{"compound": "Sr2HfTiO6", "space_group": "P4/mmm", "method": "LDA", "volume per atom [Å³/atom]": 12.5}
{"compound": "tetragonal ZrFePd₂ intermetallic", "space_group": "I4/mmm, #139", "method": "PBEsol", "volume per atom [Å³/atom]": 15.2}
{"compound": "ZnHgSe2", "space_group": "P-4m2", "method": "PET-OMat-S (machine-learned potential)", "bulk modulus B0 [GPa]": 48}
{"compound": "monoclinic C₃H₅ClN₂S", "space_group": "P2₁/c, #14", "method": "r2SCAN+D3(BJ)", "calculated band-gap energy [eV]": 4.35}
{"compound": "orthorhombic potassium lanthanum hafnium oxide KLaHf₂O₆", "space_group": "Amm2, #38", "method": "PBEsol", "volume per atom [Å³/atom]": 13.6}
{"compound": "triclinic C₃H₅NO₂", "space_group": "P1̄, #2", "method": "r2SCAN+D3(BJ)", "lowest zone-center optical phonon frequency (negative if imaginary) [1/cm]": 78.13}
{"compound": "CsBe4As3", "space_group": "P4/mmm", "method": "PBEsol", "me* [mₑ]": 0.35}
{"compound": "trigonal InGa₂N₂Sb", "space_group": "P3m1, #156", "method": "r2SCAN+rVV10", "heat of formation [eV atom⁻¹]": -0.04}
{"compound": "hexagonal calcium nickel silicide CaNi₃Si₂", "space_group": "P6/mmm, #191", "method": "PBEsol+DMFT", "largest lasting magnetic moment of any d shell in the paramagnetic regime [μB]": 0.055, "largest instantaneous d-shell moment m_inst [μB]": 0.957, "effective mass enhancement": 1.148}
{"compound": "rhombohedral C₄Cl₃CoO₄Ge", "space_group": "R3, #146", "method": "r2SCAN+D3(BJ)", "calculated Eg^dir [eV]": 3.344}
{"compound": "monoclinic silver tin bismuth telluride AgSnBi₂Te₄", "space_group": "P2/m, #10", "system": "at 8 GPa", "method": "r2SCAN-L", "electronic DOS in a window of about ±0.2 eV centered on the Fermi energy [states/eV per atom]": 0.376}
{"compound": "rhombohedral CrP₂Se₆", "space_group": "R3, #146", "system": "-1.5% biaxial strain in the (0001) plane", "method": "r2SCAN+rVV10", "volume per atom [Å³/atom]": 23.7}
{"compound": "wolframite-type GaTaO₄", "space_group": "P2/c, #13", "system": "-1% biaxial strain in the (010) plane", "method": "r2SCAN", "total energy per atom referenced to zero strain [meV/atom]": 2.584, "average in-plane stress (tensile positive) [GPa]": -3.919}
{"compound": "monoclinic niobium molybdenum arsenide NbMoAs₄", "space_group": "P2/m, #10", "system": "+2.25% shear strain between [010] and [001]", "method": "revTPSS", "electronic DOS in a window of about ±0.4 eV centered on the Fermi energy [states/eV per atom]": 0.366}
{"compound": "tetragonal W₂CoPt₄Cu intermetallic", "space_group": "P4/mmm, #123", "method": "PBEsol", "electronic DOS in a window of about ±0.2 eV centered on the Fermi energy [states/eV per atom]": 1.201, "spin polarisation near the Fermi level [%]": 2.72, "largest single-site spin moment (m_max) [μB]": 1.219}
{"compound": "cubic HfMn₄Zn intermetallic", "space_group": "F4̄3m, #216", "method": "PET-OMat-S (machine-learned potential)", "remark": "without LO-TO splitting", "maximum zone-center phonon frequency (no LO-TO splitting) [1/cm]": 321}
{"compound": "tetragonal gallium telluride Ga₂Te₅", "space_group": "I4/m, #87", "system": "+2% uniaxial strain along [100]", "method": "GW (G0W0 from HSE06)", "calculated band-gap energy [eV]": 1.91, "measured": "Ga2Te5 (I4/m): smallest direct gap = 1.36 eV (film, optical absorption corrected for scattering)"}
{"compound": "monoclinic Ag₂Au₆GeSb", "space_group": "C2, #5", "system": "on the lattice of Ag2Au6InSb", "method": "HSE06", "electronic DOS in a window of about ±0.2 eV centered on the Fermi energy [states/eV per atom]": 0.223}
{"compound": "monoclinic calcium gallium oxide CaGa₄O₇", "space_group": "C2/c, #15", "system": "+2.4% uniaxial strain along [100]", "method": "WC", "calculated Eg^dir [eV]": 2.698}
{"compound": "monoclinic RuMo₃ intermetallic", "space_group": "P2₁/m, #11", "system": "at 6 GPa", "method": "SCAN", "electronic DOS in a window of about ±0.2 eV centered on the Fermi energy [states/eV per atom]": 0.814}
{"compound": "orthorhombic W₅Ni intermetallic", "space_group": "Cmmm, #65", "method": "r2SCAN", "electronic DOS in a window of about ±0.2 eV centered on the Fermi energy [states/eV per atom]": 0.604}
{"compound": "tetragonal MgRh₄CoGa₂ intermetallic", "space_group": "P4/mmm, #123", "method": "v2-sregTM", "magnetic moment [Bohr magnetons per atom]": 0.33}
{"compound": "CaSiN2", "space_group": "I-42d", "method": "LAK", "me* [mₑ]": 1.38}
{"compound": "tetragonal ZrTa₂Fe₃ intermetallic", "space_group": "P4/mmm, #123", "system": "spins alternating (110) planes", "method": "r2SCAN+SOC", "remark": "doubtful: it includes the strain energy of another functional's geometry", "energy difference E − E(FM start) [meV per Fe atom]": 63.71}
{"compound": "InBiSe2", "space_group": "R3m", "system": "R3m order with 55% unlike pairs", "method": "PET-OMAD-S (machine-learned potential)", "volume per atom [Å³/atom]": 27.5}
{"compound": "hexagonal silver nickel sulfide AgNiS₂", "space_group": "P6₃/mmc, #194", "system": "+1.5% biaxial strain in the (0001) plane", "method": "PBEsol+DMFT", "largest lasting magnetic moment of any d shell in the paramagnetic regime [μB]": 0.311, "largest instantaneous d-shell moment m_inst [μB]": 1.156, "effective mass enhancement": 1.406}
{"compound": "monoclinic Pb₂MgSnSe₂S₂", "space_group": "Pm, #6", "system": "on the lattice of Pb2CdSnSe2S2", "method": "N12-SX", "calculated Eg^dir [eV]": 0.213}
{"compound": "cubic LiNbIrAl intermetallic", "space_group": "F4̄3m, #216", "method": "r2SCAN", "lowest zone-center optical phonon frequency (negative if imaginary) [1/cm]": 191.8}
{"compound": "scheelite-type NaO4I", "space_group": "I41/a", "system": "-1% biaxial strain in the (001) plane", "method": "PBEsol", "volume per atom [Å³/atom]": 13.8, "measured": "unstrained NaO4I (I41/a): volume = 14.18 Å³/atom (diffraction)"}
{"compound": "AlO", "space_group": "Imm2", "system": "-1% biaxial strain in the (010) plane", "method": "r2SCAN", "calculated Eg^dir [eV]": 2.674}
{"compound": "trigonal Hg₂ZnSeTe₂", "space_group": "P3m1, #156", "system": "at 6 GPa", "method": "PBEsol", "reflectivity R(λ = 589 nm) [%]": 36.06, "optical constant n at 589 nm": 3.542, "optical constant n at 193 nm": 1.488, "k at 193 nm": 2.226}
{"compound": "orthorhombic gallium gadolinium oxide GaGdO₃", "space_group": "Cmcm, #63", "method": "r2SCAN", "hole conductivity effective mass (directional harmonic mean) [mₑ]": 1.065, "largest single-site spin moment (m_max) [μB]": 6.758}